Simulation summary

vdW-DF3-opt2 run on As₂Te₂Se in No. 166 finished: mean atomic volume = 26.5 Å^3/atom
DFT (r2SCAN) run on LuTiSi in No. 129 finished: ρ_calc = 7.11 g/cm^3, decomposition energy ΔEd (compound minus competing phases) = -31 meV per atom, E_coh = 5.28 eV per atom, total density of states (TDOS) at EF = 0.43 per eV per atom
DFT (r2SCAN) run on La₃InO₆ in No. 148 finished: formation energy = -3.22 eV per atom
r²SCAN+D4 run on orthorhombic bismuth metasilicate in No. 36 finished: net magnetization = 0.00 μB/atom
DFT (r2SCAN) run on La₃Cu₄Ge₄ in No. 71, (103) slab finished: surface energy γ = 1.25 J/m2
DFT (r2SCAN) run on lithium aluminum chloride in No. 14 finished: ε∞ (r2SCAN) = 2.50
DFT (r2SCAN) run on YNi₃ZnAl in No. 189 finished: average surface energy γ_avg of the Wulff particle = 1.786 J/m2, flatness of the equilibrium crystal shape = 1, elongation ratio of the Wulff shape = 1.03, sphericity of the Wulff shape = 0.97, formation energy at a particle size of 5 nm = -0.297 eV per atom
DFT (r2SCAN) run on rock-salt ScS in Fm-3m finished: formation energy = -2.11 eV per atom; vs experiment: formation enthalpy -2.14 eV/atom (NaCl type, 298 K)
DFT (r2SCAN) run on Mn₃Ni₉Ga₃Al in No. 123 finished: calculated Eg = 0.00 eV
DFT (r2SCAN) run on La₃Cr₂N₆ in No. 139 finished: ρ_calc = 6.77 g/cm^3, decomposition energy ΔEd (compound minus competing phases) = 111 meV per atom, E_coh = 5.51 eV per atom, total density of states (TDOS) at EF = 0.37 per eV per atom
DFT (r2SCAN) run on ErAsSe in No. 62, V(Se) (q = 0) center, under selenium-rich conditions finished: formation energy E_f = 3.32 eV
r²SCAN+rVV10 run on VMo₂O₈ in No. 12 (remark: the magnetic order is undecided) finished: net magnetization = 0.09 μB/atom
DFT (r2SCAN) run on Ho2TeS2 in Immm finished: ρ_calc = 5.85 g/cm^3, decomposition energy ΔEd (compound minus competing phases) = -4 meV per atom
r²SCAN+rVV10 run on Cu₂CdSnTe₂S₂ in No. 42, (001) slab finished: surface energy γ = 0.43 J/m2
r²SCAN+U run on SrFe₂(PO₄)₂ in No. 14 finished: formation energy = -2.53 eV per atom
DFT (r2SCAN) run on LaIr₅Si₂ in No. 71 finished: mean atomic volume = 16.2 Å^3/atom
DFT (r2SCAN) run on Sc2NpO6 in P42/mnm finished: ρ_calc = 6.12 g/cm^3, decomposition energy ΔEd (compound minus competing phases) = -25 meV per atom, E_coh = 6.78 eV per atom
DFT (LDA) run on Pd₁₆B₃ in No. 15 finished: net magnetization = 0.00 μB/atom
TASK run on lanthanum orthovanadate in No. 14 finished: calculated Eg = 4.31 eV; vs experiment: band gap 3.5 eV (monoclinic monazite, powder)
r²SCAN+rVV10 run on Ta₄C₃ in No. 160 finished: ρ_calc = 14.75 g/cm^3, decomposition energy ΔEd (compound minus competing phases) = 59 meV per atom, E_coh = 8.75 eV per atom, total density of states (TDOS) at EF = 0.19 per eV per atom
DFT (r2SCAN) run on delafossite LaCuO2 in R-3m, (01-12) surface finished: IP = 4.11 eV
DFT (r2SCAN) run on W₂P₃ in No. 12 finished: incompressibility = 151 GPa
r²SCAN+U run on pyrochlore Y₂Mn₂O₇, (211) slab finished: anion-site hydrogen adsorption energy ΔE_ads = -2.69 eV
r²SCAN+rVV10 run on CuHg2AlTe4 in I-4, neutral Cu vacancy finished: change in net spin moment caused by a single vacancy = 0.00 μB
r²SCAN+rVV10 run on PtGeSe in No. 29, (010) slab finished: electron affinity at the semilocal level = 5.14 eV, semilocal ionization energy = 5.79 eV
r²SCAN+rVV10 run on thallium calcium chloride in No. 63 finished: ρ_calc = 4.22 g/cm^3, decomposition energy ΔEd (compound minus competing phases) = -19 meV per atom, E_coh = 3.89 eV per atom; vs experiment: TlCaCl3 (phase not stated): density 3.77 g/cm³
DFT (r2SCAN) run on URuGa₅ in No. 123 finished: ρ_calc = 9.03 g/cm^3, decomposition energy ΔEd (compound minus competing phases) = -3 meV per atom, E_coh = 4.14 eV per atom, total density of states (TDOS) at EF = 0.54 per eV per atom
hybrid DFT (HSE06) run on ordered Cd₀.₂₅Zn₀.₇₅Se in No. 215 finished: calculated smallest valence-to-conduction band separation at the same k-point = 2.16 eV; vs experiment: Cd0.25Zn0.75Se (alloy, F-43m): band gap 2.46 eV (film, 15 K, photoluminescence)
DFT (r2SCAN) run on 8H-Ba₂CrTaO₆ (remark: without LO-TO splitting) finished: highest phonon wavenumber at q = 0 (without LO–TO splitting) = 833 cm⁻¹
hybrid DFT (HSE06) run on MgGa2GeN4 in I-42m finished: mean atomic volume = 11.5 Å^3/atom
a search for surface states (r²SCAN) run on Ba₂Bi₂O₅ in No. 14 finished: calculated surface Eg with a semi-local functional = 2.33 eV
revTPSS run on MgZr₂Cu in No. 123 finished: net magnetization = 0.00 μB/atom